N<sub>6</sub>PTaZn<sub>4</sub> in Cm
functional: mBJ
theoretical band gap E<sub>g</sub>: 3.20 eV

NaIr2 in Fd-3m
functional: PET-MAD-S 1.6 (machine-learned potential)
VRH shear modulus G: 46.11 GPa
VRH-averaged elastic modulus E: 125.4 GPa
elastic stiffness coefficient c<sub>11</sub>: 189.3 GPa
elastic stiffness coefficient c<sub>12</sub>: 129.2 GPa
elastic stiffness coefficient c<sub>44</sub>: 61.47 GPa
VRH Poisson's ratio: 0.360

TaMoN2 in Pmma
functional: MACE-MPA-0 (machine-learned potential)
VRH shear modulus G: 171.9 GPa
VRH-averaged elastic modulus E: 452.7 GPa
VRH Poisson's ratio: 0.317
longitudinal sound velocity v<sub>l</sub> (polycrystalline): 7.312 km/s
isotropic aggregate V<sub>S</sub>: 3.784 km/s
θ<sub>D</sub> from the mean sound velocity: 575.1 K

F<sub>6</sub>LiV in C2/m, under uniaxial strain of +2.4% in the [001] direction
functional: r2SCAN
remark: doubtful: two programs disagree under PBEsol
static ε<sub>r</sub>: 7.3

MgLi2SnTe4 in I-4, at 1 GPa
functional: PBEsol
V/N: 31.0 Å³/atom

CuLaP in P6<sub>3</sub>/mmc
functional: SevenNet-0 (machine-learned potential)
bulk modulus: 83 GPa

Al<sub>4</sub>N<sub>3</sub>P in Pm, (001)-plane biaxial strain: +1.5%
functional: HISS
frequency of the lowest Γ-point optical mode (negative values denote imaginary frequencies): 180.4 cm⁻¹

AlAs<sub>4</sub>In<sub>3</sub> in I-42m
functional: LDA
V/N: 25.9 Å³/atom

As<sub>2</sub>In<sub>4</sub>NP in Cm, under an applied pressure of 1 GPa
functional: r²SCANh
theoretical smallest valence-to-conduction band gap at the same k-point: 0.196 eV

Br<sub>3</sub>CsK<sub>2</sub> in Immm
functional: r2SCAN
theoretical band gap E<sub>g</sub>: 4.90 eV

CrTi<sub>4</sub> in I4/m
functional: PBEsol
average DOS within approximately ±0.2 eV of the Fermi level: 1.411 states/eV per atom

PdPtScY in Amm2
functional: r2SCAN
formation energy: -1.11 eV atom⁻¹

Hf2Ti2Ru in R-3m, on the lattice of Ti2Nb2Ru
functional: HSE06
remark: without LO-TO splitting
highest-frequency Γ mode without LO–TO splitting: 351 cm⁻¹

GaInO<sub>3</sub> in Cmc2<sub>1</sub>, uniaxially strained by +1.5% along [100], zero transverse strain
functional: HSE06+D3(BJ)
frequency of the lowest Γ-point optical mode (negative values denote imaginary frequencies): 74.46 cm⁻¹

Sr2CdO2Br2 in C2/m
functional: r²SCAN-L
V/N: 23.3 Å³/atom

SrSe in R3m
functional: PBEsol
frequency of the lowest Γ-point optical mode (negative values denote imaginary frequencies): 91.34 cm⁻¹
average lattice thermal conductivity at 300 K: 5.391 W/(m·K)
phonon thermal conductivity κ<sub>ph</sub> in the plane normal to c at 300 K: 5.276 W/(m·K)
lattice contribution to the c-axis thermal conductivity at 300 K: 5.622 W/(m·K)
average lattice thermal conductivity of the isotopically pure crystal at 300 K: 5.560 W/(m·K)

O<sub>6</sub>V<sub>2</sub>Zn in C2, +5.4% shear, axes [010] and [001]
functional: HSE06
theoretical smallest valence-to-conduction band gap at the same k-point: 4.140 eV
experiment: unstrained O6V2Zn (C2/m): smallest direct gap 2.6 eV (powder, diffuse reflectance)

Al<sub>2</sub>KRbTe<sub>4</sub> in P2/m
functional: PBEsol
frequency of the lowest Γ-point optical mode (negative values denote imaginary frequencies): 38.99 cm⁻¹
average high-frequency dielectric constant: 5.467
n<sub>avg</sub> (long-wavelength limit, mean over directions): 2.338

Co<sub>4</sub>Fe in I4/m
functional: HSE06
magnetization M: 2.20 μ_B/atom
experiment: Fe0.2Co0.8 (alloy): saturation moment per atom 1.95 μB

S<sub>2</sub>TeZn<sub>3</sub> in R3m
functional: PBEsol
θ<sub>D</sub> from the mean sound velocity: 290.2 K

N<sub>2</sub>SiZn in I-42d
functional: HSE06
theoretical band gap E<sub>g</sub>: 4.59 eV

GaGd<sub>3</sub>O in Pm-3m, under uniaxial strain of -2.4% in the [001] direction
functional: MACE-MPA-0 (machine-learned potential)
remark: not the ground state
E<sub>strain</sub>: 5.290 meV/atom
longitudinal stress in uniaxial tension (+) or compression (−): -3.265 GPa

Ca2Au3Ga in Cm
functional: PBEsol
remark: without LO-TO splitting
highest-frequency Γ mode without LO–TO splitting: 209 cm⁻¹

CdCr<sub>4</sub>MnSe<sub>8</sub> in F-43m, lattice parameters set to MgMnCr<sub>4</sub>Se<sub>8</sub> values
functional: HSE06
highest spin magnetic moment among all atomic sites: 4.511 μB

KO<sub>3</sub>Ta in Pm-3m
functional: PBEsol
theoretical band gap E<sub>g</sub>: 2.14 eV
experiment: band gap 3.5 eV (perovskite, approximate)

Ga<sub>4</sub>InSb<sub>5</sub> in R3m
functional: optB88-vdW
theoretical band gap E<sub>g</sub>: 0.00 eV

NiPt<sub>3</sub> in Pm-3m, lattice parameters set to TaPt<sub>3</sub> values
functional: MACE-MPA-0 (machine-learned potential)
remark: without LO-TO splitting
highest-frequency Γ mode without LO–TO splitting: 150 cm⁻¹

hexagonal SZn, (10-10)-plane biaxial strain: -1%
functional: CHGNet 0.3.0+D3(BJ) (machine-learned potential)
E<sub>strain</sub>: 1.483 meV/atom
mean in-plane stress σ<sub>∥</sub> (positive = tensile): -1.174 GPa

Fe<sub>3</sub>Ge in Pm-3m, (001)-plane biaxial strain: +0.8%
functional: BLYP
magnetization M: 1.62 μ_B/atom
experiment: unstrained Fe3Ge (Pm-3m): net moment 1.65 μB/atom (by magnetisation measurements)

TiO in P-62m, +4.5% biaxial strain in the (0001) plane
functional: HSE06
average DOS within approximately ±0.2 eV of the Fermi level: 0.087 states/eV per atom
E<sub>strain</sub>: 58.31 meV/atom
mean in-plane stress σ<sub>∥</sub> (positive = tensile): 19.30 GPa

spinel O<sub>4</sub>SiZn<sub>2</sub>
functional: HSE06+BSE
refractive index n at 589 nm with electron-hole interaction: 1.869
experiment: O4SiZn2 (willemite): refractive index 1.691 (natural mineral)

CoMnRhSn in Pmmm
functional: HSE06
remark: doubtful: it relaxed to a cell whose proportions differ from the given one's by over 8%
longitudinal sound velocity v<sub>l</sub> (polycrystalline): 4.878 km/s
isotropic aggregate V<sub>S</sub>: 2.631 km/s
θ<sub>D</sub> from the mean sound velocity: 352.8 K